Ag6Zn6Sn (C2/m), point defect Ga_Zn (site 1 of 2), 1 in 12 by r2SCAN meta-GGA => substitution energy E_sub 0.00 eV
Sc3RhAu2 (P4/mmm), (110) surface, 9.3 Å film by HSE12s+SOC (remark: doubtful) => electronic DOS in a window of about ±0.2 eV centered on the Fermi energy 0.521 states/eV per atom
CoTeI (Pmmn), freestanding sheet, 1 layer by HSE06 hybrid DFT => work function Φ 5.06 eV
TaRh7 (Fm-3m), neutral point defect Ta_Rh (next to 12 Rh), 32-atom cell, Rh-rich by MACE-MPA-0 (machine-learned potential) => defect formation enthalpy ΔH_f -0.29 eV
WRhPt (I4mm) by r2SCAN meta-GGA => mean atomic volume 14.9 A^3/atom
TaWMo, (100) surface slab, about 13 Å thick by HSEsol+SOC => work function Φ 4.22 eV
Hf2TaS5Te (P3m1), neutral Hf-on-Ta antisite, 36-atom cell by r2SCAN+D3(BJ) (remark: doubtful) => electronic DOS in a window of about ±0.4 eV centered on the Fermi energy 0.305 states/eV per atom
Pd5Sn, (110) surface slab, about 9 Å thick ({111} on the underlying cubic axes), with Ni for the outermost Pd by DFT (PBEsol) => magnetic moment 0.22 μB/atom
Rh2In3 (P-3m1) by r2SCAN meta-GGA => mean atomic volume 19.2 A^3/atom
YSc2Al (P4mm), (110) surface, 11.7 Å film by PET-OMat-S (machine-learned potential) => specific surface energy 0.98 J/m²
Ti5MoMn6 (Immm), (001) surface, 12.5 Å film by DFT (PBEsol) => work function Φ 4.64 eV
BaMnCoP2 (I-4m2), (100) facet, 5.7 Å film by r2SCAN meta-GGA (remark: doubtful) => specific surface energy 1.09 J/m²
wolframite-type MgMoO4 (P2/c), point defect Pd_Mo, 1 in 4 by RS-DDH => calculated largest eigenvalue gap in the neighborhood of the Fermi level 2.793 eV, calculated energy gap between occupied and unoccupied states 2.793 eV, M_tot per cell 2 μB, maximum local spin moment 0.793 μB; vs measured: MgMoO4 (C2/m): optical gap = 4.97 eV (the energy at which the edge's Urbach tails converge, from 100 to 500 K, by optical absorption, on a single crystal)
LiYbCu2P2 (P-3m1), neutral point defect Va_Yb, 24-atom cell, from the pure elements by BEEF-vdW (remark: doubtful: it includes the strain energy of another functional's geometry) => defect formation enthalpy ΔH_f 4.38 eV
LaNiAl4Ge2 (R-3m), (10-10) facet, 3.6 Å film by DFT (PBEsol) => electronic DOS in a window of about ±0.2 eV centered on the Fermi energy 0.700 states/eV per atom
NbVAl2 (P4/mmm), neutral point defect Va_Al, 32-atom cell by HSEsol => electronic DOS in a window of about ±0.4 eV centered on the Fermi energy 0.493 states/eV per atom